DFT results

In4AlN3As2 in Cm was studied in r²SCAN+SOC (remark: doubtful: it includes the strain energy of another functional's geometry), where its E_form equals -0.24 eV per atom.
Within r2SCAN, PbNiC2O6 in R-3m is found to have an E_form of -1.40 eV per atom.
Within LDA, Mg2AgGaSeO3 in Cm (remark: doubtful: it includes the strain energy of another functional's geometry) is found to have an E_form of -1.73 eV per atom.
Within LDA, the lead lanthanum tantalum oxide Pb2LaTaO6 in R-3 (remark: doubtful: it includes the strain energy of another functional's geometry) is found to have an E_form of -2.58 eV per atom.
Within MS1, CrPt5 intermetallic in P4/mmm (remark: doubtful) is found to have an E_form of -0.13 eV per atom.
Within PET-MAD-S 1.6 (machine-learned potential), HgPb3Se2Te2 in R3m is found to have an E_form of -0.46 eV per atom.
the magnesium tin zinc oxide MgSnZn2O4 in Pmm2 was studied in r2SCAN, where its E_form equals -1.80 eV per atom.
Within HSE06, La2Sc3GaN6 in Pm is found to have an E_form of -1.35 eV per atom.
AgCu3S2 in R-3m was studied in PBEsol, where its E_form equals 0.02 eV per atom.
Within PBEsol, Pb2FeAsO6 in Fm-3m (remark: not the ground state) is found to have an E_form of -1.23 eV per atom.
Within r²SCAN+D3(BJ), C16H8Br2P2O2 in P21/c (remark: doubtful: the cells may differ in a second way, such as a distortion that only some of them made, so their differences needn't come from the stated change) is found to have an E_form of -0.07 eV per atom.
Within LDA, BaFeSO6 in P312 (remark: doubtful: it includes the strain energy of another functional's geometry) is found to have an E_form of -1.93 eV per atom.
Within PBEsol, TlHgBr3 in Pm-3m is found to have an E_form of -0.63 eV per atom.
Within LDA, ordered Sn0.5Ge0.125Si0.375 in P3m1 (remark: doubtful: it includes the strain energy of another functional's geometry) is found to have an E_form of 0.21 eV per atom.
MgY2O4 in Cmce was studied in SevenNet-0+D3(BJ) (machine-learned potential), where its E_form equals -3.30 eV per atom.
IrNi4 in I4/mmm was studied in LDA, where its E_form equals 0.06 eV per atom.
YTaO4 in Cmc21 was studied in LDA (remark: doubtful: it includes the strain energy of another functional's geometry), where its E_form equals -3.74 eV per atom. When YTaO4 (M' monoclinic, P2/c) is measured, the formation enthalpy is -2067 kJ/mol (powder, 298 K, oxide melt solution calorimetry with literature oxide enthalpies).
Within SevenNet-0 (machine-learned potential), the ruthenium germanide RuGe4 in P3121 is found to have an E_form of -0.16 eV per atom.
Within RPA@PBEsol, FePdNi intermetallic in P-6m2 (remark: doubtful: it includes the strain energy of another functional's geometry) is found to have an E_form of -0.07 eV per atom.
Within PET-OMat-S+D3(BJ) (machine-learned potential), the bismuth scandium chloride BiScCl6 in R-3 is found to have an E_form of -1.82 eV per atom.
Within PBEsol, Mg2Ni10As3P in C2 is found to have an E_form of -0.35 eV per atom.
Within HSE06, YAgAl intermetallic in C2/m is found to have an E_form of -0.47 eV per atom.
Within HSE06, Mg4RhAu intermetallic in Cmmm (remark: doubtful: it includes the strain energy of another functional's geometry) is found to have an E_form of -0.45 eV per atom.
HfTi4Se5Te5 in P3m1 was studied in HSE06 (remark: doubtful: it includes the strain energy of another functional's geometry), where its E_form equals -1.07 eV per atom.
Within PBEsol, W2Ta3Ni intermetallic in P4/mmm is found to have an E_form of 0.07 eV per atom.
Rh5Pt3 intermetallic in I-4m2 was studied in PBEsol, where its E_form equals -0.02 eV per atom.
Within SevenNet-l3i5 (machine-learned potential), BaLaTi2N5 in P4/mmm is found to have an E_form of -1.12 eV per atom.
Within SevenNet-l3i5 (machine-learned potential), Pd12In2AlGa intermetallic in I4/mmm is found to have an E_form of -0.50 eV per atom.
Within r²SCAN+D3(BJ), TiMo2S2Se4 in P3m1 is found to have an E_form of -0.96 eV per atom.
Fe14MnCo intermetallic in I4/mmm was studied in r2SCAN (remark: doubtful: it includes the strain energy of another functional's geometry), where its E_form equals 0.05 eV per atom.
Within HSE06, Cd4HgSe2Te3 in R3m is found to have an E_form of -0.57 eV per atom.
Within TM, ordered YAs0.75P0.25 in Pm-3m is found to have an E_form of -1.65 eV per atom.